Computed values

compound  symmetry  case  experimental value  functional  remark  V/N [Å³ per atom]
MgZn3Ge4As8  P1  -  -  GGA-PBEsol  -  22.9
TaRuGe  P-6m2  -  -  PET-MAD-S 1.6 (machine-learned potential)  -  15.3
AgInTe2  I-42d  at 2 GPa  AgInTe2 (I-42d) at ambient pressure: volume = 33.02 Å³/atom (diffraction)  r²SCAN  -  32.7
Ni2CuAl3  Cmmm  -  -  GGA-PBEsol  -  12.1
La6LuScO2  Fm-3m  +0.5% biaxial strain in the (001) plane  -  rMS-RPBEl  -  27.3
CsIrTe2  R-3m  +1.5% uniaxial strain along [0001]  -  PET-OMat-S+D3(BJ) (machine-learned potential)  -  30.5
HfNi2Ge  P63/mmc  -  -  MACE-MPA-0 (machine-learned potential)  -  14.3
LaZr2Ir2  I4/mmm  at 2 GPa  -  GGA-PBEsol  -  21.9
Ti3S3Se2Te  R3  at 0.5 GPa  -  rVV10  -  21.8
ordered Cs0.5Rb0.5Au  P4/mmm  -  -  OFR2  -  34.9
In4GaP3As2  R3m  +1.5% uniaxial strain along [11-20]  -  GFN1-xTB (tight binding)  -  26.1
Rb2NaBeF6  Fm-3m  -  -  PET-MAD-S 1.6 (machine-learned potential)  -  13.5
Cs3Rb3Au4I2  C2/m  -  -  MACE-MPA-0 (machine-learned potential)  -  49.1
Sr2ZnCdO2S2  Cm  -  -  SevenNet-0 (machine-learned potential)  -  21.5
YPSe4  P-1  -  -  r²SCAN+D3(BJ)  -  26.9
SrOs2O6  P-31m  +1% biaxial strain in the (0001) plane  -  r²SCAN  -  14.0
MgHgZn2S4  P3m1  -  -  LDA  -  21.0
Ta2AlCo5  C222  +1.2% uniaxial strain along [100]  -  GGA-PBEsol  -  12.3
MoN2F4  P-1  +0.8% uniaxial strain along [100]  -  r²SCAN+rVV10  -  15.7
Y2In2GaN5  R-3m  -  -  r²SCAN  -  12.7
W4Pd  Fmmm  -  -  HSE  -  15.5
PtS2  R-3m  -  PtS2 (P-3m1): volume = 18.26 Å³/atom (diffraction)  GFN1-xTB (tight binding)  doubtful: it relaxed to a cell whose proportions differ from the given one's by over 8%  17.0
TiIr  Cmmm  -0.75% biaxial strain in the (001) plane  unstrained TiIr (P4/mmm): volume = 15.21 Å³/atom (diffraction)  vdW-DF-C09  -  14.5
Ti3Pt5  P4/mmm  -  Ti3Pt5 (Ibam): volume = 15.21 Å³/atom (diffraction)  r²SCAN  -  15.6
Cd2OTe  I-42d  -  -  HSE  -  23.8
NbAu4  Fmmm  -  -  r²SCAN  -  17.5
Ba3Sc2Cu2O5S2  I4/mmm  -  -  LDA  -  15.7
AuGeAs  P3m1  -  -  SOGGA  -  18.4
YScNi4Ga2  P-6m2  -  -  GGA-PBEsol  -  14.9
Zr6CuAg  Pm-3  -  -  r²SCAN+SOC  -  20.7
Pd  Fm-3m  -  volume = 14.71 Å³/atom (diffraction)  rMS-RPBEl  -  14.8
ScAuGaAl4  P4/mmm  -  -  GGA-PBEsol  -  17.6